DFT results

## In7GaTe4Se4 (space group Pm, no. 6), -2% uniaxial deformation along [100]
MACE-MPA-0+D3(BJ) (machine-learned potential) results
energy relative to the unstrained cell: 1.802 meV/atom
uniaxial stress, positive in tension: -0.898 GPa

## LaScFe4 (space group F-43m, no. 216)
DFT-PBEsol results
lattice constant a: 7.091 Å
density: 7.588 g/cm³
mean distance to the nearest neighbour: 2.640 Å
shortest distance from Fe to its first shell of neighbours: 2.491 Å
longest distance from Fe to its first shell of neighbours: 2.523 Å

## ZrCrCu6 (space group Pmm2)
DFT-PBE results
spin polarisation near the Fermi level: 6.52 %

## Sr2Zr2P3Cl3 (space group Amm2, no. 38), under 0.5 GPa
DFT-PBEsol results
remark: doubtful
density of states within about 0.2 eV of the Fermi level: 0.107 states/eV per atom

## NiCuAl (space group I4mm, no. 107), ε_biax = +2% in the (100) plane, all other strains zero
SCAN results
density of states within about 0.2 eV of the Fermi level: 0.452 states/eV per atom
mean Fermi velocity: 6.485 10⁵ m/s

## TaNbC2 (space group P4/mmm)
DFT-PBE results
lowest optical phonon at the zone centre (negative if imaginary): 174.5 cm⁻¹

## AuSb2 (space group Fm-3m, no. 225)
DFT-PBE results
volume: 27.6 Å³/atom
experimental value: volume 24.57 Å³/atom (diffraction)

## In4Ga4SSe7 (space group P3m1, no. 156), -1.5% biaxial strain parallel to (0001)
r2SCAN+D3(BJ) results
volume: 26.0 Å³/atom

## YSc3In2N6 (space group Cm, no. 8), -1.5% uniaxial deformation along [100]
WC results
remark: doubtful
mean electron mass: 0.35 m_e

## AgCu2Al3 (space group Fmm2, no. 42), +1.6% biaxial strain parallel to (001)
DFT-PBEsol results
density of states within about 0.2 eV of the Fermi level: 0.306 states/eV per atom
energy relative to the unstrained cell: 3.605 meV/atom
mean in-plane stress, positive in tension: 2.384 GPa

## ordered Sc0.75In0.25N (space group R-3m, no. 166)
WC results
volume: 11.6 Å³/atom

## Ti3Ni3Al2 (space group Pm, no. 6), +1% biaxial strain parallel to (001)
DFT (LDA) results
density of states within about 0.2 eV of the Fermi level: 0.908 states/eV per atom

## GeTiO4 (space group Cmmm, no. 65)
DFT-PBE results
elastic Debye temperature: 736.6 K

## Mn3O4 (space group I4_1/amd, no. 141), uniaxial [001] strain of -2.25%, laterally clamped
DFT-PBE results
remark: not the ground state
largest spin moment on one atom: 4.321 μB
energy relative to the unstrained cell: 2.933 meV/atom
uniaxial stress, positive in tension: -3.102 GPa
experimental value: Mn3O4 (I41/amd): ordered moment 4.2 μB (give or take 0.1, for Mn²⁺ on the tetrahedral site, the largest, at 10 K, by neutron diffraction, on a powder of the natural mineral)

## ZrWC2 (space group P-6m2)
DFT (r2SCAN) results
lowest optical phonon at the zone centre (negative if imaginary): 136.8 cm⁻¹

## Fe2YSi2 (space group I4/mmm, no. 139)
WC+SOC results
density of states within about 0.2 eV of the Fermi level: 0.883 states/eV per atom

## IrPdSi2 (space group Pmn2_1, no. 31)
SevenNet-0 (machine-learned potential) results
remark: doubtful: it relaxed to a cell whose proportions differ from the given one's by over 8%
energy of formation: -0.64 eV/atom

## TiNbO4 (space group Pca2_1, no. 29), -2.4% biaxial strain parallel to (100)
DFT-PBEsol results
net moment: 0.11 μB/atom

## OsFe2Si2P10 (space group P-1, no. 2)
DFT-PBE results
lattice constant a: 4.812 Å
lattice constant b: 6.979 Å
lattice constant c: 7.266 Å

## ScCd2AsO6 (space group P4/mmm, no. 123)
PW91 results
remark: doubtful
density of states within about 0.2 eV of the Fermi level: 0.014 states/eV per atom

## Ba2LaRuO6 (space group R-3, no. 148)
vdW-DF-cx results
net moment: 0.30 μB/atom

## spinel Mg2VO4, AFM, alternating (001) planes
DFT-PBEsol results
volume: 10.4 Å³/atom

## MoReS2Se2 (space group P3m1, no. 156)
DFT-PBE results
density of states within about 0.4 eV of the Fermi level: 0.424 states/eV per atom

## Ge7SiC8 (space group P3m1)
optB88-vdW results
density of states within about 0.4 eV of the Fermi level: 0.174 states/eV per atom

## SnBiGaTe4 (space group R3m, no. 160), cell parameters taken from SnBiSbTe4
DFT-PBEsol results
density of states within about 0.2 eV of the Fermi level: 0.364 states/eV per atom

## Sr2ZrRuO6 (space group I4/m), -0.8% biaxial strain in the (100) plane
DFT-PBE results
volume: 13.1 Å³/atom

## YRh3C (space group Pm-3m, no. 221)
PET-OMAD-S (machine-learned potential) results
lowest optical phonon at the zone centre (negative if imaginary): 134.0 cm⁻¹

## ordered CoGe0.125Si0.875 (space group Pm, no. 6)
DFT-PBE results
density: 6.482 g/cm³
mean distance to the nearest neighbour: 2.289 Å
lattice constant a: 5.357 Å
lattice constant b: 2.943 Å
lattice constant c: 12.04 Å
β of the conventional cell: 90.08 °

## LuYAl2O6 (space group P4/mmm, no. 123)
DFT-PBEsol results
mean electron mass: 0.44 m_e

## Cs2KAlI6 (space group Fm-3m)
DFT-PBEsol results
volume: 43.6 Å³/atom

## Ge3Si3N8 (space group Pm)
DFT-PBEsol results
volume: 11.5 Å³/atom

## ordered Sn0.5Ge0.5 (space group I-4m2, no. 119), +2.4% uniaxial deformation along [110]
DFT-PBE results
volume: 24.1 Å³/atom